Q: What does PET-MAD-S 1.6 (machine-learned potential) give for orthorhombic RhPtPd2Ga2(110) surface [Pmc2_1, #26] (t_film = 7.2 Å)?
A: The surface energy γ is 1.9 J/m².

Q: What does HSE give for a Cu_Sn center in monoclinic SnGe6Se3Te4 [Cm, #8] (1 out of 4)?
A: The calculated largest energy gap near the Fermi level is 0.369 eV and the calculated occupied-unoccupied gap is 0.000 eV.

Task: estimate the r²SCAN result for monoclinic MgBeHg4S6 [Cm, #8].
Answer: directionally averaged hole effective mass (harmonic mean) 0.392 m₀, shear modulus (VRH average) 20.63 GPa, VRH-averaged elastic modulus E 55.83 GPa, ΔH_mix relative to MgHg2S3 (Cmc21) and BeHg2S3 (Cmc21) 7.649 meV per atom, ν_H 0.353 and aggregate compressional wave velocity V_P 3.834 km s⁻¹

Task: estimate the r²SCAN result for half-Heusler ZrIrAs(110) surface [F-43m, #216] (t_film = 12.9 Å).
Answer: calculated band gap 0.0 eV

Task: estimate the GGA-PBEsol result for rhombohedral Ba2Rh2Zn(11-20) surface [R-3m, #166] (t_film = 6.7 Å).
Answer: N(E) within ~0.2 eV of E_F 0.797 states/eV per atom

Q: What does r²SCAN give for a Vac_Mo^× center in monoclinic Mo2Si3C5 [Cm, #8] (supercell of 30 atoms)?
A: The average outward displacement of the defect's nearest neighbors is 0.124 Å and the maximum host-atom displacement is 0.244 Å.

Task: estimate the r²SCAN result for a Ti_Hg center in beta-HgS [F-43m, #216] (1 out of 27) (remark: doubtful: the moment doesn't fit the electron count, so bands are partly filled on this k-mesh).
Answer: net spin magnetic moment per cell 0.750 μ_B and max. atomic spin moment m_s 0.560 μ_B

Task: estimate the rMS-RPBEl result for a P_Se center (site 1 of 5) in trigonal TaW3Se5Te3 [P3m1, #156] (1 out of 15) (remark: doubtful: it includes the strain energy of another functional's geometry).
Answer: energy of substitution 1.1 eV

Task: estimate the GW (G0W0 from r²SCAN) result for trigonal TiPd2O6 [P-31m, #162].
Answer: calculated band gap 1.8 eV

Task: estimate the HSE result for orthorhombic Bi2Se2Te(100) surface [Immm, #71] (t_film = 8.5 Å).
Answer: calculated band gap 1.6 eV
Experimentally, bulk Bi2Se2Te (alloy, R-3m) has a band gap of 0.25 eV (ARPES at 10-80 K).

Q: What does HSE give for a Te_Sb center in rhombohedral Al7P4Sb3 [R3, #146] (1 out of 12)?
A: The calculated largest energy gap near the Fermi level is 1.804 eV and the calculated occupied-unoccupied gap is 0.000 eV.

Q: What does r²SCAN give for monoclinic InGa3Al3N7 [Cm, #8]?
A: The theoretical density is 5.191 g/cm3, the average nearest-neighbor distance ⟨d_NN⟩ is 1.918 Å, the a-axis lattice constant is 22.88 Å, the lattice parameter b is 3.184 Å, the c-axis lattice parameter is 4.505 Å and the conventional unit-cell parameter β is 101.4 degrees.

Task: estimate the r²SCAN result for orthorhombic CrNi5 [Amm2, #38] (remark: doubtful).
Answer: magnetic moment per atom 0.7 μ_B/atom

Task: estimate the TASK result for a La_Sr center (10-fold site) in tetragonal Sr3AlO4F [I4/mcm, #140] (1 out of 12).
Answer: calculated largest energy gap near the Fermi level 5.948 eV and calculated occupied-unoccupied gap 0.000 eV

Q: What does MACE-MPA-0 (machine-learned potential) give for orthorhombic RuB2?
A: The V/N is 9 Å3/atom.
Measurements on RuB2 (Pmmn) find a volume of 8.97 Å³/atom (diffraction).

Task: estimate the GGA-PBEsol result for a Rh_Pt^× center in cubic ScRhPtZn [F-43m, #216] (supercell of 32 atoms) (remark: doubtful).
Answer: N(E) within ~0.4 eV of E_F 0.283 states/eV per atom

Q: What does r²SCAN give for tetragonal Hf3ZrC2N2 [P4mm, #99] (remark: doubtful)?
A: The N(E) within ~0.4 eV of E_F is 0.178 states/eV per atom.

Q: What does vdW-DF2 give for tetragonal Cs2VF4(001) surface [I4/mmm, #139] (t_film = 21.9 Å) (remark: not the ground state; doubtful: the k-mesh, or the interpolation on it, may be too coarse)?
A: The magnetic moment per atom is 0.4 μ_B/atom.

Q: What does r²SCAN+SOC give for a Ge_i^× center in orthorhombic BaGa2Ge2 [Cmcm, #63] (30 atoms per supercell, pure elements as reference) (remark: doubtful: it includes the strain energy of another functional's geometry)?
A: The formation energy E_f is 2.0 eV.

Task: estimate the r²SCAN result for a neutral Nb vacancy (next to 1 Al and 13 Nb) in Nb8Al [Fmmm] (36-atom cell, Al-rich).
Answer: formation energy E_f 2.9 eV

Task: estimate the r²SCAN result for rhombohedral La6Ir2CoAu [R3, #146].
Answer: a-axis lattice constant 7.238 Å and c-axis lattice parameter 20.08 Å

Task: estimate the LAK result for a Mg_i^× center in monoclinic MgCd2HgTe4 [Pm, #6] (32 atoms per supercell, pure elements as reference) (remark: doubtful: it includes the strain energy of another functional's geometry).
Answer: formation energy E_f 0.0 eV

Task: estimate the GGA-PBEsol result for the (10-10) surface of Nb2PdAl3 [P63/mmc] (13.5 Å film).
Answer: vacuum work function 4.1 eV

Task: estimate the HSE result for monoclinic MgCd3Te4(010) surface [Cm, #8] (t_film = 9.2 Å).
Answer: calculated band gap 2.6 eV